Calculated properties

| Formula | Space group | System | Theory | Remark | Result | measured |
|---|---|---|---|---|---|---|
| ordered SnS0.25Se0.75 | Imma, No. 74 | - | LDA | - | volume 25 Å³ per atom | - |
| MoTi2Se6 | C2/m, No. 12 | on the lattice of MoSn2Se6 | LDA | - | density of states within about 0.2 eV of the Fermi level 0.599 states/eV per atom; spin polarisation near the Fermi level 59.80 %; largest spin moment on one atom 1.581 μB | - |
| Hf2Pb3C3Sn2 | R3m, No. 160 | at 4 GPa | PET-OMAD-S (machine-learned potential) | - | volume 20 Å³ per atom | - |
| Na4PtPdC4 | P-3m1, No. 164 | - | PET-OMat-S (machine-learned potential) | without LO-TO splitting | highest zone-center phonon 1834 cm⁻¹ | - |
| ordered HgSe0.5Te0.5 | R3m, No. 160 | - | PBE | doubtful | formation energy -0.2 eV per atom | - |
| AlB3P4 | Amm2, No. 38 | - | rVV10 | - | formation energy 0.1 eV per atom | - |
| SrTiO3 | Amm2 | - | PBEsol | - | calculated smallest direct gap 2.275 eV | SrTiO3 (cubic perovskite): smallest direct gap = 3.75 eV (298 K, Gamma-Gamma) |
| ZrHfO4 | Pmmn | - | LDA | - | formation energy -3.9 eV per atom | - |
| ordered Ti0.5Hf0.5N | P3m1, No. 156 | on the lattice of TiMoN2 | r2SCAN | - | density of states within about 0.2 eV of the Fermi level 0.835 states/eV per atom; mean Fermi velocity 2.862 10⁵ m/s | - |
| LuAlZrO5 | Amm2, No. 38 | at 6 GPa | HSE06@PBE | - | calculated smallest direct gap 5.831 eV | - |
| Ba4MoCr3O12 | I4/mmm | - | r2SCAN | - | magnetic moment 0.1 μB per atom | - |
| SnNbS4 | P3m1 | - | PBE+D3(BJ) | - | volume 21 Å³ per atom | - |
| NiAuIn2 | P2/m, No. 10 | - | PBEsol | - | lattice constant a 5.577 Å; lattice constant b 4.487 Å; lattice constant c 9.271 Å; density 10.42 g/cm³; mean distance to the nearest neighbour 2.657 Å; β of the conventional cell 90.42 ° | - |
| GaS | R-3m | - | LDA | - | volume 21 Å³ per atom | GaS (P63/mmc): volume = 21.57 Å³/atom (diffraction) |
| VNi3Te8 | - | 2D sheet, +1.5% biaxial strain in its plane | SevenNet-0 (machine-learned potential) | - | energy relative to the unstrained cell 1.163 meV/atom; mean in-plane stress, positive in tension 0.317 N/m | - |
| rutile zinc difluoride | P4_2/mnm, No. 136 | +1.6% uniaxial strain along [100] | LDA (VWN) | doubtful | hole mass (harmonic mean over directions) 3.071 m_e | - |